Computed values

ZnSiO3 [R3c] by r²SCAN → volume 8.4 Å³/atom; vs measured: ZnSiO3 (C2/c): volume = 11.05 Å³/atom (diffraction)
Be2CdTe3 [I4/mmm] by SevenNet-0 (machine-learned potential) → volume 22.5 Å³/atom
Pt2B [Pnnm] by PBEsol → volume 12.9 Å³/atom
ZrCu2Sn [P63/mmc] by MACE-MPA-0 (machine-learned potential) → volume 17.0 Å³/atom